Calculated properties

r2SCAN+rVV10 run on NaY2O2 [I4/mmm] (remark: the magnetic order is undecided) finished: net magnetic moment = 0.18 μB per atom
HSE06 run on RbSc3Ta2W2O16 [P2/c, monoclinic] finished: calculated band gap = 4.98 eV
r2SCAN run on Ti4WMoBi2 [P4/mmm, tetragonal] finished: density = 10.22 g/cm³, energy above competing phases = 154 meV/atom, cohesive energy = 4.67 eV/atom, states at Fermi level = 0.78 per eV per atom
r2SCAN run on Ti4Mn4Si7 [I4/mmm, tetragonal] finished: density = 5.04 g/cm³, energy above competing phases = 18 meV/atom, cohesive energy = 4.87 eV/atom, states at Fermi level = 0.53 per eV per atom
the study of adsorption in HSE06 (starting from r2SCAN's structures) run on Ti16N15 [P4/mmm], (001) surface finished: adsorption energy of H by HSE06 = 0.23 eV, adsorption energy of N by HSE06 = 1.20 eV, adsorption energy of H less that of N by HSE06 = -0.97 eV
PBEsol run on TiNi3Zn4 [R-3m, rhombohedral], (31-42)-oriented surface, spin-restricted finished: surface energy = 1.55 J/m²
r2SCAN run on NaSr5GeSe5 [Amm2, orthorhombic] finished: bulk modulus = 38 GPa
r2SCAN run on Cs2Li3WAs3Se [Pc, monoclinic], (010)-oriented surface finished: surface energy = 0.41 J/m²
r2SCAN+rVV10 run on Hf4Nb8InSi12Sb8Te4 [Cmmm, orthorhombic] finished: bulk modulus = 78 GPa
HSE06 run on Cs2NdYTe4 [P2/m] (remark: 4f levels left out) finished: calculated least direct gap = 1.96 eV, calculated band gap with spin-orbit coupling = 1.67 eV
r2SCAN+rVV10 run on KGaSiSe4 [I222, orthorhombic] finished: formation energy = -0.89 eV per atom
r2SCAN+U run on Tl4PbCdV6O24 [C2/m] finished: formation energy = -1.78 eV per atom
the study of a defect (r2SCAN+rVV10, against HSE06's band edges) run on Se4S [P3_221, trigonal], interstitial H atom (H_i) finished: defect's formation energy in mid-gap, under the growth that favours it = 1.63 eV
PBEsol run on Ta3Au4 [I4/mmm, tetragonal] finished: calculated band gap = 0.00 eV
r2SCAN run on MgPt2Sn3 [P-4m2, tetragonal], (201)-oriented surface finished: surface energy = 0.88 J/m²
r2SCAN+rVV10 run on KLaZn2Sb2O [P4/nmm, tetragonal] finished: net magnetic moment = 0.00 μB per atom
DD-r2SCANH with spin-orbit coupling run on Ag3Al5S9 [P21] finished: calculated band gap = 3.70 eV
r2SCAN run on Na3SnGe2P3 [Cm] finished: bulk modulus = 40 GPa
r2SCAN run on Bi2MgO5 [Pbca, orthorhombic] finished: shear modulus = 47 GPa, Young's modulus = 123 GPa
r2SCAN run on HgTa4S8 [P6_3/mmc, hexagonal] finished: volume = 20.5 Å³ per atom
r2SCAN run on Ba6Mg19In4 [C2/m, monoclinic] finished: volume = 29.3 Å³ per atom
r2SCAN+U run on NiU2O6 [P321] finished: formation energy = -3.11 eV per atom
r2SCAN+rVV10 run on NaAlSnP2 [R3m, rhombohedral], (01-15)-oriented surface (remark: may be polar) finished: surface energy = 0.67 J/m²
r2SCAN run on Fe2TiSi [F-43m, cubic] finished: formation energy = -0.29 eV per atom
r2SCAN run on Sc4Co4Ge7 [I4/mmm, tetragonal] finished: largest atomic moment = 0.77 μB, magnetisation = 0.00 T, size of the spin polarisation at Fermi level = 0.00 %, lead of parallel spins over the best other order = -10 meV per magnetic atom
r2SCAN run on Zn11VO12 [R3, rhombohedral] finished: bulk modulus = 145 GPa
r2SCAN run on Sr8Ca8Y7Ru8O45(BO3) [P1, triclinic] finished: shear modulus = 67 GPa, Young's modulus = 174 GPa
r2SCAN run on Cu2ReCl6 [C2/c, monoclinic] finished: volume = 22.3 Å³ per atom
PBEsol ΔSCF, scaled to measurement run on Rb2NaGdH6 [Fm-3m, cubic] (remark: in a strongly distorted host) finished: estimated energy of Ce³⁺'s lowest 4f-5d absorption = 2.13 eV
r2SCAN run on MgCd3GeS6 [Cc, monoclinic], (201)-oriented surface finished: surface energy = 0.46 J/m²
r2SCAN run on Hf10Ta2Be4HgSi8Te4 [C2/m, monoclinic] finished: formation energy = -0.73 eV per atom
r2SCAN run on CoNiAlSi2 [P3m1, trigonal], (11-20)-oriented surface (remark: on (11−20), next to Al, Co and Ni) finished: energy of H2's fragments side by side in r2SCAN = -0.49 eV